| compound | symmetry | system | theory | remark | result | experiment |
|---|---|---|---|---|---|---|
| CoAuCu3In intermetallic | #156 | same cell size and shape as PdAuCu3In | HSE06 hybrid DFT | - | magnetic moment 0.32 μB/atom | - |
| K5AgO2Po | #123 | - | r2SCAN meta-GGA | - | bulk modulus 23 GPa | - |
| Pd2Si5GeP4 | #1 | uniaxially strained by -1.5% along [010] | HSE06 hybrid DFT | - | calculated smallest direct gap 1.282 eV; energy relative to the unstrained cell 2.354 meV/atom; uniaxial stress, positive in tension -2.883 GPa | - |
| C10H8I2N2Pt | C2/c | at 1.5 GPa | r2SCAN+D3(BJ) | - | volume 11.7 Å³/atom | C10H8I2N2Pt (C2/c) at ambient pressure: volume = 13.24 Å³/atom (295 K, diffraction) |
| Fe8Al2Si | C2/m | spins alternating (010) planes | GGA-PBEsol | - | density 7.297 g/cm³; mean distance to the nearest neighbour 2.373 Å | - |
| Pt3SSe5 | P31m | +1.5% uniaxial strain along [11-20] | HSE06+D3(BJ) | doubtful: it relaxed to a cell whose proportions differ from the given one's by over 8% | energy relative to the unstrained cell 2.065 meV/atom; uniaxial stress, positive in tension 2.370 GPa | - |
| Zn2TeSe | #115 | - | HSE06 hybrid DFT | - | calculated smallest direct gap 1.979 eV; hole mass (harmonic mean over directions) 0.272 m_e | ZnSe0.5Te0.5 (alloy, F-43m): band gap = 2.12 eV |
| Ag6AsPS8 | #6 | - | PBE0 | - | calculated band gap 2.54 eV | - |
| titanium cobalt silicide Ti2CoSi2 | #127 | - | PBEsol+DMFT | - | largest lasting moment of a d shell in the paramagnet 0.132 μB; largest instantaneous moment of a d shell 1.631 μB; mass enhancement of the quasiparticles 1.251 | - |
| TiMo2S2Se4 | #156 | under an applied pressure of 0.5 GPa | rVV10 | - | shear modulus (Hill average) 30.71 GPa; Young's modulus (Hill average) 76.44 GPa; elastic constant C11 138.3 GPa; elastic constant C12 19.47 GPa; elastic constant C13 28.47 GPa; elastic constant C33 55.16 GPa | - |
| lanthanum scandium gallium oxide La4ScGa3O12 | #2 | same cell size and shape as La4AlGa3O12 | r2SCAN meta-GGA | - | shear modulus (Hill average) 96.56 GPa; Young's modulus (Hill average) 252.9 GPa; Poisson's ratio (Hill average) 0.309; longitudinal speed of sound in a polycrystal 6.978 km/s; transverse speed of sound in a polycrystal 3.665 km/s | - |
| RhIn3 intermetallic | #63 | - | GGA-PBEsol | - | formation energy -0.30 eV/atom | - |
| SnGeC4 | #164 | - | SevenNet-l3i5 (machine-learned potential) | without LO-TO splitting | highest zone-center phonon 948 cm-1 | - |
| KNiGaF6 | P312 | spins up-up-down | HSEsol | - | largest spin moment on one atom 1.780 μB | - |
| Nb3GaC2 | P63/mmc | - | r2SCAN meta-GGA | - | lattice constant a 3.122 Å; lattice constant c 18.96 Å; density 7.725 g/cm³; mean distance to the nearest neighbour 2.302 Å | - |
| stannite Cu2HgSnS4 | - | -4.5% strain along [100], no Poisson relaxation | r2SCAN meta-GGA | - | mean distance to the nearest neighbour 2.320 Å; shortest distance from Cu to its first shell of neighbours 2.268 Å; longest distance from Cu to its first shell of neighbours 2.269 Å | - |
| Mn4Co3Ni intermetallic | #123 | - | PET-OMat-S (machine-learned potential) | - | bulk modulus 162 GPa | - |
| Ni5Cu7 intermetallic | #156 | (0001)-plane biaxial strain: +2.4% | vdW-DF2 | - | density of states within about 0.4 eV of the Fermi level 0.962 states/eV per atom; spin polarisation near the Fermi level -30.07 %; largest spin moment on one atom 0.418 μB | - |
| Sc4Pd3Zn intermetallic | #123 | - | GGA-PBEsol | - | bulk modulus 112 GPa | - |
| MnS2 | Fmm2 | - | TPSS | - | density of states within about 0.2 eV of the Fermi level 0.542 states/eV per atom; mean Fermi velocity 2.810 10⁵ m/s; spin polarisation near the Fermi level 21.17 %; largest spin moment on one atom 3.095 μB | MnS2 (Pa-3): ordered moment = 5 μB (for Mn, 4.2 K) |
| Hf3TiPt6 intermetallic | #38 | (001)-plane biaxial strain: -0.5% | r2SCAN meta-GGA | - | longest distance from Ti to its first shell of neighbours 3.408 Å; strain normal to the (001) plane 0.418 % | - |
| C15 CaPt2 | #227 | - | BLYP | - | volume 20.1 Å³/atom | - |
| Mg5RhAg | P4/mmm | - | PET-OMAD-S (machine-learned potential) | - | volume 19.4 Å³/atom | - |
| BiSbP2Te6 | #8 | (100)-plane biaxial strain: -4.5% | HSE06+D3(BJ) | doubtful | calculated band gap 0.22 eV | - |